Calculated properties

ZrCo6Si5Ge (P6mm) / PET-OMat-S (machine-learned potential) / E_form: -0.56 eV per atom
Si2As2O (Cmc21) / PBE+D3 (remark: doubtful: it includes the strain energy of another functional's geometry) / E_form: -0.66 eV per atom
MnP-type nickel monosilicide / PBEsol (remark: doubtful: it includes the strain energy of another functional's geometry) / E_form: -0.58 eV per atom; vs measured: formation enthalpy -89.6 kJ/mol (298 K)
orthorhombic CaPdZn₄ (#65) / PBE / E_form: -0.40 eV per atom
CsLaNF (R3m) / PBE / E_form: -1.82 eV per atom
tetragonal AlCdGaTe₄ (#82) / PET-OMAD-S (machine-learned potential) / E_form: -0.36 eV per atom
orthorhombic PtSi (Pnma) / rev-vdW-DF2 (remark: doubtful: it includes the strain energy of another functional's geometry) / E_form: -0.61 eV per atom; vs measured: formation enthalpy -120 kJ/mol (298.15 K)
MoReS4 (Pmmn) / r2SCAN (remark: doubtful: it includes the strain energy of another functional's geometry) / E_form: -0.67 eV per atom
cubic CoCrFeSi (#216) / PET-OMat-S (machine-learned potential) / E_form: -0.24 eV per atom
lanthanum zirconate pyrochlore / SevenNet-l3i5 (machine-learned potential) / E_form: -3.47 eV per atom; vs measured: formation enthalpy -4102 kJ/mol, or -3.865 eV/atom (powder, 298 K, high-temperature oxide melt drop solution calorimetry)
monoclinic BaCa₂F₈Sr (#10) / PBE / E_form: -4.18 eV per atom
monoclinic C₆Ti₅V (#12) / r2SCAN (remark: doubtful: it includes the strain energy of another functional's geometry) / E_form: -0.96 eV per atom